Simulation summary

Compound  Symmetry  System  Method  Cell volume per atom [Å3/atom]  expt.
LaSi3N5  P212121  -  r2SCAN meta-GGA  11.9  -
AgIn31Te16Se32  P1  nonmagnetic calculation  r2SCAN+rVV10  33.7  -
RhSn2  I4/mcm  -  r2SCAN+rVV10  19.5  volume 19.37 Å³/atom (diffraction)
RaCa3Ti4O12  I4mm  -  r2SCAN+rVV10  12.4  -
CsSrP  P4/nmm  -  r2SCAN meta-GGA  39.0  -
CaIrZn2  Pnma  -  r2SCAN meta-GGA  18.9  -
Ruddlesden-Popper BaGd2Mn2O7  P42/mnm  -  r2SCAN meta-GGA  12.8  volume 13.17 Å³/atom (diffraction)
Zn16Ge8Si7BN32  P1  -  r2SCANh  10.6  -
PrGaO3  Pnma  -  r2SCAN+rVV10  11.6  -
Sb7O6F9  Aem2  -  r2SCAN meta-GGA  17.1  -
BaSnO3  C2/c  -  r2SCAN meta-GGA  19.9  BaSnO3 (Pm-3m): volume 13.87 Å³/atom (diffraction)
AgIn2PSe2  I-4m2  -  r2SCAN+rVV10  26.9  -
Sc2MgO  R-3m  -  r2SCAN meta-GGA  17.2  -
Ba3In2O5F2  I4/mmm  -  r2SCAN+rVV10  16.5  -
MoB  P-6m2  -  r2SCAN meta-GGA  11.3  MoB (I41/amd): volume 10.23 Å³/atom (diffraction)
SrRh2O4  Fd-3m  -  r2SCAN meta-GGA  13.2  -